Crystal & Space group & Case & measured & Method & Remark & Result \\
\hline
ordered Sc0.5In0.5N & P4/mmm & uniaxial [100] strain of -0.5% & - & DFT-PBEsol & - & c-axis lattice parameter 4.616 angstrom; D_calc 6.547 g cm⁻³; mean nearest-neighbour distance 2.272 angstrom; smallest first-neighbour distance of nitrogen 2.272 angstrom; longest N bond length in the first coordination shell 2.308 angstrom; mean strain normal to the load axis 0.118 % \\
InGa4N5 & R3m & +1.5% shear strain between [11-20] and [1-100] & - & GFN1-xTB (tight binding) & - & strain energy per atom 0.491 meV atom⁻¹; shearing stress 0.767 GPa \\
BaMnO3 & P6_3mc & spins antiparallel between neighbouring (10-10) planes & - & DFT-PBE & - & calculated bandgap 0.51 eV \\
CoAl2 & Cmmm & - & - & DFT-PBE & - & near-Fermi-level density of states (DOS, window half-width ≈ 0.2 eV) 0.421 states/eV per atom; isotropic shear modulus μ (Hill approximation) 63.90 GPa; E_VRH 167.7 GPa; Poisson's ratio (Voigt–Reuss–Hill average) 0.312; aggregate compressional wave velocity V_P 6.933 km/s; aggregate shear-wave velocity V_S 3.626 km/s \\
WMoTe4 & P-6m2 & -0.8% biaxial strain in the (0001) plane & - & rev-vdW-DF2 & - & lattice constant a 3.521 angstrom; c-axis lattice parameter 14.16 angstrom; D_calc 8.628 g cm⁻³; mean nearest-neighbour distance 2.736 angstrom; smallest first-neighbour distance of molybdenum 2.734 angstrom; longest Mo bond length in the first coordination shell 2.734 angstrom \\
wurtzite AlP & P6_3mc & +2.25% [11-20]/[0001] shear strain & - & AM05 & - & strain energy per atom 1.188 meV atom⁻¹; shearing stress 0.823 GPa \\
Hf2ZrSe6 & P-3m1 & (0001) plane strained biaxially by +1.2% & - & PBE+D3(BJ) & - & lattice strain perpendicular to the (0001) planes -0.467 % \\
LaSc2S4Br & P4/mmm & - & - & DFT-r2SCAN & - & stiffness matrix element C13 34.39 GPa; stiffness matrix element C33 78.20 GPa; stiffness matrix element C44 7.68 GPa; Poisson's ratio (Voigt–Reuss–Hill average) 0.366; aggregate compressional wave velocity V_P 5.082 km/s; aggregate shear-wave velocity V_S 2.339 km/s \\
MgZnHgTe3 & Imm2 & (001) plane strained biaxially by -1% & - & SevenNet-l3i5+D3(BJ) (machine-learned potential) & - & strain energy per atom 0.716 meV atom⁻¹; average in-plane stress (σ_xx + σ_yy)/2 (tensile > 0) -0.359 GPa \\
Y2OTe2 & P-6m2 & uniaxial strain ∥ [0001]: +2%, transverse dimensions constant & - & DFT-r2SCAN & - & strain energy per atom 5.619 meV atom⁻¹; uniaxial stress σ (positive in tension) 3.245 GPa \\
InGa4AsSb4 & R3m & -1% biaxial strain in the (0001) plane & - & DFT-PBEsol & - & near-Fermi-level density of states (DOS, window half-width ≈ 0.2 eV) 0.059 states/eV per atom; strain energy per atom 2.142 meV atom⁻¹; average in-plane stress (σ_xx + σ_yy)/2 (tensile > 0) -1.121 GPa \\
Sb & Im-3m & - & Sb (R-3m): bulk modulus = 38.3 GPa (measurement temperature between 1 and 300 K) & PET-OMat-S (machine-learned potential) & - & B_0 62 GPa \\
WS2 & P63/mmc & +3% uniaxial strain along [1-100] & WS2 (P63/mmc): highest zone-centre phonon = 438 cm⁻¹ (at 300 K, by infrared reflectance, on a pressed pellet) & GFN1-xTB (tight binding) & without LO-TO splitting & highest Γ-point phonon frequency 442 cm^-1 \\
InLiO & P4/mmm & - & - & MS2 & - & near-Fermi-level density of states (DOS, window half-width ≈ 0.2 eV) 0.152 states/eV per atom \\
rock-salt CsCl & - & - & CsCl (Pm-3m): highest zone-centre phonon = 101 cm⁻¹ (film, far-infrared transmission) & DFT (LDA) & without LO-TO splitting & highest Γ-point phonon frequency 121 cm^-1 \\
Pb3SSeTe & P3m1 & - & - & DFT-r2SCAN & - & B_0 50 GPa \\
10H-ZnS & P6_3mc & uniaxial [11-20] strain of -1.5% & unstrained ZnS (10-layer polytype, P63mc): volume = 19.76 Å³/atom (diffraction) & DFT-PBEsol & - & volume 19.1 Å3/atom \\
face-centered cubic Cd & - & - & - & DFT-r2SCAN & - & near-Fermi-level density of states (DOS, window half-width ≈ 0.2 eV) 0.344 states/eV per atom \\
ordered LiTa0.5Nb0.5O3 & R-3 & - & - & DFT-r2SCAN & - & average electron effective mass 0.64 m0 \\
GaAlO3 & R3 & fixed InAlO3 cell & - & DFT-PBEsol & - & mean nearest-neighbour distance 1.980 angstrom \\
TaAsBr & R3m & at 1 GPa & - & rev-vdW-DF2 & - & near-Fermi-level density of states (DOS, window half-width ≈ 0.2 eV) 0.511 states/eV per atom \\
alpha-quartz SiO2 & P3121 & +1.5% biaxial strain in the (0001) plane & unstrained SiO2 (P3221): volume = 12.56 Å³/atom (diffraction) & DFT-PBE & - & volume 13.8 Å3/atom \\
ordered RuGe0.25Si0.75 & R3 & - & - & DFT-PBE & - & B_0 197 GPa \\
ordered Ba0.5Sr0.5ZrO3 & P4/mmm & - & - & DFT-r2SCAN & doubtful & hole effective mass (harmonic mean over directions) 1.239 m0 \\
Ba4Ti3O10 & Cmce & uniaxial [010] strain of -2.25% & - & DFT-PBEsol & - & strain energy per atom 5.024 meV atom⁻¹; uniaxial stress σ (positive in tension) -5.311 GPa \\
B2 FeRh & Pm-3m & -1.5% biaxial strain in the (001) plane & - & DFT-PBEsol & - & lowest q = 0 optical phonon frequency ν_opt (minus sign if imaginary) 202.1 cm^-1 \\
In2GaAl3P6 & P-4m2 & -3% biaxial strain in the (110) plane, other dimensions held & - & optB88-vdW & - & hole effective mass (harmonic mean over directions) 0.280 m0 \\
La3YO6 & P3m1 & - & - & DFT-PBE & - & calculated lowest direct bandgap 3.997 eV \\
ScBiO3 & Cm & - & - & DFT-PBEsol & - & calculated bandgap 2.33 eV \\
rock-salt AgBr & - & +1% biaxial strain in (111), no Poisson relaxation & unstrained AgBr (Fm-3m): band gap = 2.8 eV (probably optical gap) & GW (G0W0@LDA) & - & calculated bandgap 1.87 eV \\
famatinite-type Ga0.75Al0.25As & - & +1.5% biaxial strain in (100), no Poisson relaxation & - & DFT-PBEsol & - & strain energy per atom 4.907 meV atom⁻¹; average in-plane stress (σ_xx + σ_yy)/2 (tensile > 0) 2.256 GPa \\
CuSeO4 & Cmcm & -0.75% uniaxial strain along [100] & CuSeO4 (Pnma): ordered moment = 0.9 μB (for Cu, give or take 0.1, at 7.2 K, by neutron diffraction, on a powder) & DFT-PBEsol & - & largest single-site spin moment (m_max) 0.635 Bohr magnetons; strain energy per atom 0.305 meV atom⁻¹; uniaxial stress σ (positive in tension) -1.002 GPa \\